Simulation summary

O3-NaRhO2 (R-3m, No. 166), +3% (0001) biaxial strain; GGA-PBEsol; total (electronic + ionic) dielectric constant: 11.2
HfSiO4 (Cmmm, No. 65); GGA-PBEsol; total (electronic + ionic) dielectric constant: 21.8; vs measured: HfSiO4 (amorphous): static permittivity = 11
wurtzite GaP, +0.75% (0001) biaxial strain; GGA-PBE (remark: doubtful); total (electronic + ionic) dielectric constant: 12.7; vs measured: unstrained GaP (zincblende, F-43m): static permittivity = 11.1 (300 K)
cubic BAs (F-43m, No. 216); GGA-PBEsol; total (electronic + ionic) dielectric constant: 10.0
MgGeN2 (P3m1, No. 156), P = 12 GPa; GGA-PBEsol (remark: doubtful); total (electronic + ionic) dielectric constant: 10.1
α-LiH2N (I-4, No. 82), -4.5% (110) biaxial strain; r²SCAN; total (electronic + ionic) dielectric constant: 6.2
sulvanite Cu3VS4; GGA-PBE; total (electronic + ionic) dielectric constant: 7.5
InGa2Al3P6 (Pm, No. 6); GGA-PBEsol; total (electronic + ionic) dielectric constant: 11.8
TiO2 (P3221, No. 154); DFT-LDA; total (electronic + ionic) dielectric constant: 7.8; vs measured: TiO2 (rutile, P42/mnm): static permittivity = 100 (static)
cubic AlN (F-43m, No. 216); GGA-PBEsol; total (electronic + ionic) dielectric constant: 8.5; vs measured: AlN (F-43m): static permittivity = 8.07 (film, from the ellipsometric dielectric function)
InAl2N3 (P3m1, No. 156), -3% (0001) biaxial strain; GGA-PBEsol (remark: doubtful); total (electronic + ionic) dielectric constant: 9.8
GaAlAs2 (R3m); GGA-PBEsol (remark: doubtful); total (electronic + ionic) dielectric constant: 13.8
K2NiF4-type Ca2SiO4, +2% biaxial (110) strain at constant perpendicular cell length; GGA-PBEsol; total (electronic + ionic) dielectric constant: 18.4
defect chalcopyrite CdAl2Se4 (I-4, No. 82); GGA-PBEsol; total (electronic + ionic) dielectric constant: 9.3
Rb2PtC2 (P-3m1, No. 164), with the lattice vectors of K2PtC2; GGA-PBE (remark: doubtful); total (electronic + ionic) dielectric constant: 10.8
Li3Bi (P63/mmc, No. 194), +0.8% axial strain in the [11-20] direction; GGA-PBEsol (remark: doubtful); total (electronic + ionic) dielectric constant: 14.1